How well do first-principles methods describe rock-salt NaI?

Longitudinal speed of sound: measured: 2.731 km/s (NaCl structure, polycrystal, derived from elastic constants and density, VRH average); 2.72 km/s (298 K) | calculated: AM05 2.62 km/s; BEEF-vdW 2.84 km/s; vdW-DF2 2.86 km/s; DFT-PBE 2.712 km/s; SCAN 2.84 km/s; revTPSS 2.74 km/s; DFT-PBEsol 2.781 km/s; DFT-r2SCAN 2.88 km/s; revPBE 2.56 km/s; BLYP 2.6 km/s; LAK 3.05 km/s; r2SCAN+rVV10 2.97 km/s; optB86b-vdW 2.86 km/s; DFT (LDA) 2.945 km/s
Static dielectric constant: measured: 7.28 (298 K); 7.3 (single crystal, 293 K, at 1 kHz); 7.46 (NaCl structure, 350 K); 7.304 (300 K) | calculated: AM05 8.344; B3LYP 9.36; r2SCAN+D3 6.47; r2SCAN0 6.96; DFT-PBEsol 7.321; revPBE 9.88; DFT-r2SCAN 6.953; HSEsol 7.13; DFT-HSE06 7.88; RPBE 10.2; DFT (LDA) 6.893; DFT-PBE 8.31; PBE+D3(BJ) 6.79; PBE0 7.72
Poisson's ratio: measured: 0.28 (single crystal, 300 K, isotropic average of handbook single-crystal elastic constants); 0.27 (polycrystal, 298 K) | calculated: optB88-vdW 0.26; rev-vdW-DF2 0.257; vdW-DF-cx 0.256; DFT-PBEsol 0.273; DFT (LDA) 0.28; BEEF-vdW 0.25; PBE0 0.261; revPBE 0.258; rVV10 0.276; DFT-PBE 0.267; DFT-HSE06 0.261; SCAN 0.253; DFT-r2SCAN 0.254; B3LYP 0.263